Calculated properties

* fcc cobalt: DFT-PBE elastic constant C12 184.8 GPa, elastic constant C44 144.5 GPa, largest spin moment on one atom 1.705 μB, Poisson's ratio (Hill average) 0.304, longitudinal speed of sound in a polycrystal 6.320 km/s, transverse speed of sound in a polycrystal 3.351 km/s; vs lab value: C12 = 160 GPa (298 K), C44 = 92 GPa (298 K), Poisson's ratio = 0.337 (β (fcc), 298 K); Co (cubic close-packed (fcc), nanocrystalline, Fm-3m): ordered moment = 1.8 μB (film, 21.6 nm, for Co, 300 K, SQUID magnetometry); Co (fcc + hcp): longitudinal speed of sound = 5.749 km/s (polycrystal, cast, mixed 33% fcc and 67% hcp); Co (hcp, P63/mmc): transverse speed of sound = 3037 m/s (polycrystal)
* rhombohedral ordered ScAl<sub>0.5</sub>Ga<sub>0.5</sub>O<sub>3</sub> (R3), +3.6% biaxial strain in the (0001) plane, other dimensions held: DFT-PBE mean distance to the nearest neighbour 1.998 Å, shortest distance from O to its first shell of neighbours 1.936 Å
* hexagonal TaMoTe<sub>4</sub> (P-6m2): rev-vdW-DF2 lattice constant a 3.607 Å, lattice constant c 13.90 Å, density 8.351 g/cm³, mean distance to the nearest neighbour 2.768 Å
* rhombohedral Sb<sub>2</sub>SeTe<sub>2</sub> (R3m), +0.5% uniaxial strain along [1-100]: PBE+D3(BJ) lattice constant a 4.208 Å, lattice constant c 29.04 Å, density 6.484 g/cm³, mean distance to the nearest neighbour 2.954 Å, shortest distance from Te to its first shell of neighbours 2.985 Å, longest distance from Te to its first shell of neighbours 3.177 Å